Computed values

| Formula | Space group | System | experiment | Functional | Remark | Result |
|---|---|---|---|---|---|---|
| Ag5CuSn6 | R-3 | - | - | r2SCAN | - | ΔHf 0.09 eV atom⁻¹ |
| β-gallium(II) sulfide | - | sheet, 4 layers | GaS (P63/mmc): ionisation energy 6.5 eV (ultraviolet photoemission in ultrahigh vacuum) | LDA | - | ionisation energy 5.95 eV |
| rutile vanadium dioxide | P42/mnm, No. 136 | (100) slab, 9.1 Å film | - | LDA | doubtful: it includes the strain energy of another functional's geometry | γ_surf 1.15 J/m2 |
| SnSi5Ge5C | Pm | neutral C-on-Ge antisite (site 1 of 5), 24-atom cell | - | r2SCAN | - | mean density of states in a window of roughly ±0.4 eV centred on EF 0.163 states/eV per atom |
| GeSi3 | R3m, No. 160 | (11-20) slab, 9.7 Å film, hydrogen-capped | - | PBEsol | - | z_max − z_min of the non-H nuclei in the slab 7.811 angstrom; minimum pair distance r_min (H atoms omitted) 2.342 angstrom |
| PtSeS | P21/c, No. 14 | - | - | revPBE | - | calculated band gap Eg 0.97 eV |
| alpha-molybdenum diboride | - | - | a = 3.05, c = 3.113 Å (AlB2 type, high-temperature form), density 8 g/cm³ (hexagonal) | r2SCAN | - | a-axis length 3.017 angstrom; c 3.324 angstrom; crystallographic density Dx 7.451 g/cc; mean nearest-neighbor separation 1.964 angstrom; shortest interatomic distance 1.742 angstrom |
| Hf3ZrCN3 | Amm2 | - | - | PET-OMAD-S (machine-learned potential) | - | ΔHf -1.77 eV atom⁻¹ |
| iridium ditelluride | C2/m, No. 12 | - | - | PET-MAD-S 1.6 (machine-learned potential) | - | ΔHf -0.34 eV atom⁻¹ |
| B2NP | P3m1, No. 156 | (11-20) slab, 4.3 Å film | - | PBEsol | - | γ_surf 0.69 J/m2 |
| NaScZn4N4 | P2/m, No. 10 | (100) slab, 11.5 Å film | - | r²SCAN+D3(BJ) | - | electron affinity (EA) 2.54 eV |
| AsVO4 | Cmcm, No. 63 | - | - | PBE | - | maximum local spin moment 1.782 μ_B |